Simulation summary

According to r2SCAN, the S_O–H_i center in alpha-quartz silicon(IV) oxide (P3_221) has a (+1/-1) defect level above the top of the valence band of 4.12 eV.
According to r2SCAN, a (1 1 0) slab of Ca5As4P4 (C2/m) (P termination above As) has an outward relaxation of surface P atoms relative to the slab center of -0.60 angstrom.
According to r2SCAN with HSE06 band edges, Sc_V in zircon-type scandium orthovanadate has a (+4/+3) defect level above the top of the valence band of 0.07 eV, a (+4/+3) defect level below the bottom of the conduction band of 4.10 eV, a (+3/+1) defect level above the top of the valence band of 1.20 eV and a (+3/+1) defect level below the bottom of the conduction band of 2.97 eV.
According to r2SCAN, Sr2Au3Ga5 (Ibam) has a DOS at the Fermi level (SOC included) of 0.36 per eV per atom.
According to r2SCAN, the (112) surface of BaLa2MnS5 (I4/mcm) (ending in half a plane of Mn2S2 over S, from the bulk band edges) has an electron affinity χ of 3.6 eV.
At the r2SCAN+rVV10 with HSE06 band edges level, K_Cd in KCdSb (P4/nmm) shows an acceptor ionization energy (0/-1) of 0.03 eV and a (0/-1) defect level below the bottom of the conduction band of 0.34 eV.
According to r2SCAN, a (1 0 1) slab of MgBeSe2 (I-42d) (half a plane of Se termination above Mg) has a calculated Eg(surface) of 3.26 eV.
At the HSE06 level, the random-alloy phase of Ba5V2.5Cr2.5O14 (P-3m1) (remark: The cell didn't keep the structure that is given, since the atoms of one kind of site moved 0.15 Å together, so its values are those of a distorted form) shows a calculated bandgap of 1.6 eV.
At the r2SCAN level, a (1 1 0) slab of Nb2Ir2InSb (I-42d) (Nb2Ir2InSb termination above Nb2Ir2InSb) shows an outward relaxation of surface Ir atoms relative to the slab center of -0.17 angstrom, an outward relaxation of surface Nb atoms relative to the slab center of -0.12 angstrom, an outward relaxation of surface In atoms relative to the slab center of 0.17 angstrom and an outward relaxation of surface Sb atoms relative to the slab center of 0.22 angstrom.
At the r2SCAN level, a (0 1 0) slab of Cu12Sb3AsS16 (Amm2) (half a plane of Cu8S8 termination above Cu4Sb3AsS8) shows a surface energy γ of 0.3 J/m^2.
According to r2SCAN, a (1 1 0) slab of ordered AgIn0.5Ga0.5S2 (I-4) (S termination above AgIn, from the bulk band edges) has an electron affinity χ of 4.8 eV.
At the r2SCAN with HSE06 band edges level, Va_Mg in β-anhydrous magnesium sulfate (at the chemical potential limit most favorable to the defect) shows a defect formation energy at mid-gap of -0.69 eV.
According to r2SCAN, neutral Va_Ge in La2MnRh3Ge4 (P-4m2) (at (0, 0.5, 0.87), Wyckoff 2g, in the Ge-rich regime) has a defect formation energy without geometry optimisation of 2.55 eV and a change in total magnetization of 0.0 μ_B.
According to r2SCAN with HSE06 band edges, Cl_S in 15R-zinc(II) sulfide (R3m) (lattice site 3a (0 0 0.58), growth environment most favourable for its incorporation) has a defect formation energy at mid-gap of 0.32 eV.
At the r2SCAN level, MgCoBO4 (Pnma) shows a shortest B–O distance of 1.46 angstrom, a shortest Co–O distance of 1.88 angstrom and a shortest Mg–O distance of 2.02 angstrom.
At the r2SCAN level, the (100) surface of ZnSe (Fm-3m) (ending in ZnSe over ZnSe) shows a vacuum work function of 5.3 eV. Experiment gives ZnSe (F-43m) a work function of 4.84 eV.
According to r2SCAN+rVV10, a (0 1 1) slab of Sr3Ag4Sb4 (Immm) (SrAg termination above Sb) has a surface energy γ of 0.7 J/m^2.
At the r2SCAN with HSE06 band edges level, F_Se in SrCuSbOSe2 (P2_1/m) (Wyckoff position 2e at (0.58, 0.25, 0.71)) shows a (+1/-1) defect level above the top of the valence band of 1.04 eV, a (+1/-1) defect level below the bottom of the conduction band of 0.82 eV, a (-1/-2) defect level above the top of the valence band of 1.69 eV, a (-1/-2) defect level below the bottom of the conduction band of 0.18 eV, a (-2/-3) defect level above the top of the valence band of 1.77 eV and a (-2/-3) defect level below the bottom of the conduction band of 0.09 eV.
According to HSE06, the Mo_W–P_Se center in 2H-tungsten(IV) selenide has a defect magnetic moment μ in the q = 0 state of 1 μ_B and a defect magnetic moment μ in the q = -1 state of 0 μ_B.
At the r2SCAN level, dilute-limit Sb incorporation in delta-tantalum(III) nitride (remark: it replaces Ta) shows a ΔH_sol at saturation of 4.27 eV and a ΔV of 13.8 Å³ per solute atom.
According to r2SCAN+rVV10 with HSE06 band edges, F_S in CdInPS (R3m) (at the chemical potential limit most favorable to the defect) has a defect formation energy at mid-gap of 0.78 eV.
At the r2SCAN with HSE06 band edges level, Mg on Y's site in SrY2Si3O10 (P-1) (site 2i at 0.34 0.24 0.69) (remark: further charges may be stable) shows a PL FWHM (300 K, electron capture, initial charge 0) of 0.79 eV.
According to r2SCAN, wurtzite InN (P63mc) has a volume per atom of 16 Å³/atom. Measurements on InN (P63mc) find a volume of 15.39 Å³/atom (diffraction).
At the r2SCAN level, the random-alloy phase of Sc0.1Ga0.9TaO4 (P2/c) shows a mixing energy of 3.6 meV/atom, a mixing enthalpy interaction parameter of 0.238 eV per shared site, a mass per unit volume of 8.07 g/cm³ and a relative excess volume V^E/V_Vegard of 0.0 %.